Calculated properties

compound	space group	case	functional	remark	calculated bandgap [eV]	experimental value
Hf2S3	R-3	-	HISS	-	0.0	-
CmO2 (311) surface	Fm-3m, No. 225	9.7 Å slab	LDA+U	doubtful	0.0	-
CaCo2P2	P4/nmm, No. 129	-	HSE06	-	0.0	-
Mg5SSe4	Immm	(010) surface, 10.8 Å film	vdW-DF	-	2.2	-
FeB4 (10-10) surface	P6_3/mmc, No. 194	4.9 Å slab	PBEsol+DMFT	-	0.0	bulk FeB4 (Pnnm): band gap 0 eV (a metal, no gap)
Sn2Se3	R-3m, No. 166	2D slab, 2-layer-thick film	HSE06+D3(BJ)	-	0.0	-
α-TiAu (100) surface	-	8.3 Å slab	HSE06	-	0.0	-
CoPdAu2Sn4	C2/m, No. 12	-	HSE06	-	0.0	-
W2Pt4Ni3 (100) surface	C2/m, No. 12	8.1 Å slab	HSE06	-	0.0	-
Pb2CdSeTe2	Imm2, No. 44	-	HSE06	-	0.2	-
Ca5Ga (101) surface	P4/mmm, No. 123	10.9 Å slab	GGA-PBEsol	-	0.0	-
RbSrCl2Br	P4/mbm	(100) surface, 7.6 Å film	MVS	-	6.0	-
BaAg2GeS4 (001) surface	I222, No. 23	8.0 Å slab	HSE06	-	2.8	BaAg2GeS4 (I-42m): optical gap 2.02 eV (at room temperature, by diffuse reflectance, on a polycrystalline sample)
RhGa4 (001) surface	P-42_1c, No. 114	9.7 Å slab	HSE12	-	0.0	-
CsCl-type FeSi (110) surface	-	5.8 Å slab	HISS	-	0.0	bulk FeSi (B20, P213): band gap 0.06 eV (approximate value)
Co2AlGe2	C2/m, No. 12	-	GGA-PBEsol	-	0.0	-